crystal & space group & system & experiment & theory & result \\
\hline
LaAg$_{8}$In$_{3}$ & I4$_{1}$/amd, no. 141 & element: La & - & a learned potential, harmonic, on a structure that the potential relaxed and DFT didn't & lowest zone-center optical phonon frequency (MLIP, imaginary shown as negative) 26 cm^-1; ML-potential frequency of the top Gamma-point phonon excluding the LO shift 181 cm^-1; MLIP-predicted frequency of the softest cell-doubling mode (negative for an unstable mode) -7 cm^-1; maximum phonon frequency (machine-learning potential) 188 cm^-1 \\
Re$_{4}$FeOs$_{3}$ & P$\bar{6}$m2, no. 187 & - & - & r2SCAN meta-GGA & bulk elastic modulus 368 GPa \\
Li$_{2}$CuBi & F$\bar{4}$3m, no. 216 & temperature: 300 & - & Boltzmann equation in PET-MAD, on a structure that the potential relaxed and DFT didn't & off-diagonal share of the lattice thermal conductivity at 300 K in an MLIP-based BTE calculation 9.06 %; Γ$_{4ph}$/Γ$_{total}$ of heat-carrying modes (300 K, BTE, ML potential) 24.6 %; thermal-conductivity-weighted median phonon mean free path at 300 K from the BTE with a machine-learning interatomic potential 9.5 nm; κ$_{ph}$(300 K) along a from Boltzmann transport with a machine-learned force field 2.48 W/mK; MLIP-BTE κ$_{l}$ ∥ b at 300 K 2.48 W/mK; c-axis κ$_{lat}$ at 300 K from Boltzmann transport with a machine-learned force field 2.48 W/mK \\
InAlSiO4 & R3c & temperature: 300 & - & Boltzmann equation in PET-MAD, on a structure that the potential relaxed and DFT didn't & mean phonon thermal conductivity κ$_{ph}$ at 300 K from the Peierls-Boltzmann equation with a learned interatomic potential 1.90 W/mK; κ$_{L}$ along the highest-κ$_{L}$ direction (BTE, MLIP, 300 K) 1.98 W/mK; lowest directional lattice thermal conductivity at 300 K from the Boltzmann transport equation with a machine-learning interatomic potential 1.86 W/mK; max/min LTC anisotropy at 300 K (MLIP-BTE) 1.06; Tr(κ$_{L}$)/3 of the isotope-pure crystal at 300 K from the phonon Boltzmann equation with an ML interatomic potential 1.90 W/mK; average phonon broadening relative to mode frequency at 300 K from the BTE with a machine-learning force field 2.86 % \\
SnONH & P2$_{1}$/m, no. 11 & temperature: 300 & - & HSE06+D3 & lattice thermal conductivity (LTC) along the highest-LTC direction, HSE06-BTE, 300 K 52.73 W/mK; direction-averaged LTC in the isotopically pure limit at 300 K (phonon BTE at the HSE06 level) 39.86 W/mK; four-phonon scattering rate normalized to the total rate for heat-carrying phonons at 300 K (BTE at the HSE06 level) 3.3 %; Λ$_{50}$ at 300 K (phonon BTE, HSE06) 147.7 nm; κ$_{L}$ along a at 300 K (HSE06, BTE) 48.19 W/mK; lattice thermal conductivity along the b axis at 300 K from the Boltzmann transport equation with HSE06 52.73 W/mK \\
Sr3Ca2ZrIr & P4/nmm & wavelength: 633, thickness: 10 & - & r2SCAN meta-GGA & lowest plasma energy ħω_p over all polarisations 1.06 eV; second-highest principal plasma energy divided by the highest 1; R at 633 nm 55 %; plasmonic quality factor −ε$_{1}$/ε$_{2}$ at 633 nm 0.63; CIELAB L* 76; a* (redness/greenness) -1 \\
Ga$_{3}$Mo$_{4}$Se$_{11}$ & P321, no. 150 & - & - & HSEsol & heat of formation -0.76 eV atom⁻¹ \\
SrPtIr$_{2}$O$_{6}$ & Cmmm, no. 65 & - & - & r2SCAN meta-GGA & shear modulus G 71 GPa; tensile modulus 192 GPa \\
HfSe & P$\bar{6}$m2, no. 187 & - & - & r2SCAN meta-GGA & shear modulus G 83 GPa; tensile modulus 206 GPa \\
RbBeP & P63/mmc & - & - & r2SCAN+rVV10 & D$_{calc}$ 3.13 g/cm³; energy relative to competing phases 76 meV per atom; cohesive energy (E$_{coh}$) 3.27 eV atom⁻¹ \\
Ta$_{2}$O$_{3}$N & Pn$\bar{3}$m, no. 224 & - & - & DFT (PBEsol) & total magnetic moment per atom 0.14 Bohr magnetons per atom \\
SbAs & P6$_{3}$mc, no. 186 & - & SbAs (allemontite, R-3m): density 6.2 g/cm³ & r2SCAN meta-GGA & D$_{calc}$ 5.45 g/cm³; energy relative to competing phases 6 meV per atom; cohesive energy (E$_{coh}$) 2.70 eV atom⁻¹; electronic density of states at the Fermi level N(E$_{F}$) 0.13 per eV per atom \\
W4MoReO16F2 & C2/m & - & - & r2SCAN meta-GGA & D$_{calc}$ 6.59 g/cm³; energy relative to competing phases 0 meV per atom; cohesive energy (E$_{coh}$) 6.08 eV atom⁻¹; electronic density of states at the Fermi level N(E$_{F}$) 0.21 per eV per atom \\
LaAsSe & Pnma & temperature: 300 & - & derived from AMSET without the carriers' screening of phonons (r2SCAN's bands fitted to HSE06's, with spin-orbit coupling), and from the phonons' Boltzmann equation (r2SCAN+rVV10) & maximum n-type thermoelectric figure of merit at 600 K (κ$_{L}$ scaled from 300 K) 0.44 \\
CaPt$_{2}$Be$_{2}$ & I4/mmm, no. 139 & - & - & DFT-LDA & bulk elastic modulus 109 GPa \\
Na$_{3}$Li$_{2}$Cu$_{3}$Ti$_{4}$O$_{12}$ & P$\bar{6}$2m, no. 189 & - & - & r2SCAN+U & cell volume per atom 10.8 Å³/atom \\
HfSnO$_{4}$ & Cmmm, no. 65 & temperature: 300, grain: 20 & - & Boltzmann equation in r2SCAN & r2SCAN BTE lattice thermal conductivity at 300 K, averaged over x, y and z 32.93 W/mK; smallest eigenvalue of the κ$_{L}$ tensor at 300 K (r2SCAN-BTE) 25.33 W/mK; max-to-min anisotropy ratio of the phonon thermal conductivity at 300 K from r²SCAN BTE calculations 1.84; r2SCAN Boltzmann-equation mean phonon linewidth relative to frequency at 300 K 1.00 %; proportion of κ$_{L}$ due to wave-like phonon tunnelling at 300 K (Boltzmann equation, r2SCAN) 1.00 %; mean phonon thermal conductivity κ$_{ph}$ at 300 K and 20 nm grain size calculated with the r2SCAN functional 9.6 W/mK \\
FeCoB2 & Pmn21 & - & - & r2SCAN meta-GGA & shear modulus G 145.4 GPa; tensile modulus 368 GPa \\
La$_{2}$Np$_{3}$O$_{8}$Se & P$\bar{3}$m1, no. 164 & - & - & r2SCAN+U & bulk elastic modulus 150 GPa \\
KNa$_{2}$CoV$_{2}$O$_{8}$ & P$\bar{3}$m1, no. 164 & - & - & r2SCAN+rVV10 & total magnetic moment per atom 0.00 Bohr magnetons per atom \\
(10$\bar{1}$) Mo$_{3}$C$_{2}$ surface & C2/m, no. 12 & - & - & DFT-LDA & WF 4.67 eV \\
CdZnHf$_{2}$N$_{4}$ & R3m, no. 160 & - & - & r2SCAN+rVV10 & heat of formation -1.04 eV atom⁻¹ \\
GdBiFe$_{2}$O$_{6}$ & Pmn2$_{1}$, no. 31 & - & GdBiFe2O6 (alloy, Pnma): band gap 1.8 eV (UV-vis absorption) & HSE06 hybrid DFT & theoretical minimum direct energy gap 3.22 eV; theoretical fundamental gap including spin–orbit effects 3.02 eV; D$_{calc}$ 8.14 g/cm³; energy relative to competing phases 44 meV per atom \\
Zr$_{2}$MoN$_{2}$ & P4/nmm, no. 129 & spin-orbit: if heavy & - & r2SCAN meta-GGA & phonon-limited resistivity along the most conductive direction at 300 K 13.41 uOhm cm; maximum-to-minimum directional resistivity ratio 14.91; r2SCAN Ziman electron-phonon resistivity at 77 K, SOC-corrected where applicable 1.80 uOhm cm; d ln ρ$_{e}$-ph/dT at T = 300 K (r2SCAN, SOC-corrected where applicable) 0.426 % per K; τ$_{Drude}$ (300 K, r2SCAN, SOC-corrected where applicable) 8.4 fs; unscreened free-carrier plasma energy (r2SCAN meta-GGA, any SOC correction included) 5.48 eV \\